Simulation summary

Crystal & Symmetry & Case & Theory & Remark & Result & observed \\
\hline
CsKCl$_{2}$ & Cmcm & - & PET-MAD-S 1.6 (machine-learned potential) & - & cell volume per atom 35.9 Å3/atom & - \\
alpha-quartz SiO2 & P3121 & (10-10) surface, 15.9 Å film & PBE & - & mean NN distance 1.601 angstrom; vertical distance between the film's topmost and bottommost nuclei 14.92 angstrom; shortest interatomic distance 1.539 angstrom & - \\
CsRb3Au7Sn2 & R3m & - & r2SCAN & - & formation energy -0.40 eV atom⁻¹ & - \\
chloromagnesite (magnesium dichloride) & - & sheet, 3 layers thick & PBEsol+D3 & - & electron effective mass m* 1.04 m_e & - \\
Pb$_{6}$S$_{5}$Se & C2/m & (100) facet, film thickness 19.2 Å & MACE-MPA-0 (machine-learned potential) & - & surface formation energy 0.30 J m-2 & - \\
Fe$_{2}$CoNi & P4/mmm & - & LDA & - & min. optical phonon freq. at Γ (imag. as negative) 199.1 1/cm & - \\
Ta2NbN3 & Pmc21 & - & PBE & - & unit cell dimension a 2.922 angstrom; b 9.063 angstrom; length of lattice vector c 5.235 angstrom & - \\
HfGe$_{3}$O$_{8}$ & Cmmm & N at the O position (site 1 of 3), x_N = 6.25% & PBEsol & - & net spin magnetization integrated over the cell 1 μ_B; maximum local spin moment 0.659 μ_B & - \\
gallium antimonide & - & (10-10) film, ~8 Å thick, outermost Sb replaced by P & PBE0@PBE & - & computed E$_{g}$^dir 1.962 eV & - \\
BaHgO$_{2}$ & R$\bar{3}$m & (11$\bar{2}$0) facet, film thickness 8.4 Å & PBE+D3(BJ) & doubtful: it includes the strain energy of another functional's geometry & surface formation energy 0.47 J m-2 & - \\
L12 Au$_{3}$Ni & Pm$\bar{3}$m & - & PBE & - & computed band gap E$_{g}$ 0.00 eV & - \\
palladium & - & (111) film, ~11 Å thick, outermost Pd replaced by Ni & PBEsol & - & average DOS within approximately ±0.2 eV of the Fermi level 1.892 states/eV per atom; electron spin polarization in an energy window around E$_{F}$ -71.32 %; maximum local spin moment 0.894 μ_B & - \\
O3-lithium cobaltate & - & (11$\bar{2}$0) facet, film thickness 8.4 Å & LAK & - & VBM depth below vacuum 4.88 eV & - \\
AuPdSn$_{2}$ & P$\bar{3}$m1 & (11$\bar{2}$0) facet, film thickness 8.4 Å & WC & doubtful: it includes the strain energy of another functional's geometry & surface formation energy 0.97 J m-2 & - \\
GeSi$_{7}$ & R3 & C at the Ge position, sublattice concentration 1/4 & LDA & doubtful: it includes the strain energy of another functional's geometry & ΔE$_{sub}$ 1.10 eV & - \\
MgZn$_{3}$O$_{4}$ & R3m & neutral Zn vacancy (site 3 of 3), 32 atoms per supercell & r²SCAN0 & - & computed largest E$_{g}$ near the Fermi energy 1.679 eV; computed energy gap between occupied and unoccupied states 1.073 eV; net spin magnetization integrated over the cell 2 μ_B; maximum local spin moment 0.533 μ_B & Mg0.25Zn0.75O (alloy, wurtzite, P63mc): band gap = 3.8 eV (film, 300 K, optical absorption) \\
AgGaAsBr & Cc & - & SevenNet-0 (machine-learned potential) & without LO-TO splitting & highest phonon wavenumber at q = 0 (without LO–TO splitting) 239 1/cm & - \\
SnSi$_{2}$Ge$_{3}$ & P3m1 & S at the Ge position (next to 1 Ge and 3 Sn), sublattice concentration 1/12 & LDA & - & ΔE$_{sub}$ 0.24 eV & - \\
WMoS$_{4}$ & P$\bar{6}$m2 & In at the Mo position, sublattice concentration 1/4 & LDA & doubtful: it includes the strain energy of another functional's geometry & ΔE$_{sub}$ 5.85 eV & - \\
wurtzite CdS & P63mc & neutral S vacancy, 36-atom cell, Cd-rich & MACE-MPA-0 (machine-learned potential) & - & ΔE$_{f}$ 1.37 eV & - \\
ceria (cerium(IV) oxide) & Fm$\bar{3}$m & neutral Ce vacancy, 24 atoms per supercell & SCAN & - & net spin magnetization integrated over the cell 4 μ_B; maximum local spin moment 0.409 μ_B & - \\
Si$_{2}$GeN$_{4}$ & Imma & - & PBE+D2 & - & computed band gap E$_{g}$ 1.98 eV & - \\
Sn$_{4}$S$_{5}$Se$_{3}$ & Pm & - & PBE+D3(BJ)+SOC & - & computed band gap E$_{g}$ 0.80 eV & SnS1.25Se0.75 (alloy, P-3m1): optical gap = 1.71 eV (300 K, piezoreflectance) \\
zinc-blende GaP & F-43m & (110) surface, 13.5 Å film & rSCAN & - & electron affinity (EA) 4.42 eV & electron affinity = 3.74 eV ((110) face, photoemission ionisation energy less the band gap) \\
rock-salt lead(II) telluride & Fm$\bar{3}$m & (110) facet, film thickness 4.6 Å & revPBE & doubtful: it includes the strain energy of another functional's geometry & surface formation energy 0.08 J m-2 & - \\
titanium orthosilicate & F$\bar{4}$3m & neutral O vacancy, 24-site supercell, all Δμ = 0 relative to the elemental phases & LDA & doubtful: it includes the strain energy of another functional's geometry & ΔE$_{f}$ 6.38 eV & - \\
CdI2-type hafnium disulphide & - & sheet, 3 layers thick & HSE06@PBE & - & electron affinity (EA) 4.78 eV & - \\
copper monoselenide & P4/nmm & sheet, 1L nanosheet & revPBE+D3(BJ) & - & average DOS within approximately ±0.2 eV of the Fermi level 0.632 states/eV per atom & - \\
Si$_{3}$C$_{2}$Ge & Imm2 & B at the C position, x_B = 10% & LDA & - & average DOS within approximately ±0.4 eV of the Fermi level 0.093 states/eV per atom & - \\
Pt2Mo-type VNi$_{2}$ & Immm & neutral Ni vacancy, 27-atom host supercell, Ni-rich regime & PBEsol & - & ΔE$_{f}$ 2.28 eV & - \\
indium monotelluride & R3m & sheet, 3 layers thick & HSE06@PBE & - & computed E$_{g}$^dir 1.231 eV & InTe (P63/mmc): band gap = 1.8 eV (film, 2 layers, scanning tunnelling spectroscopy) \\
WVN$_{2}$ & P$\bar{3}$m1 & (10$\bar{1}$0) facet, film thickness 4.9 Å & WC & - & vacuum work function 4.60 eV & - \\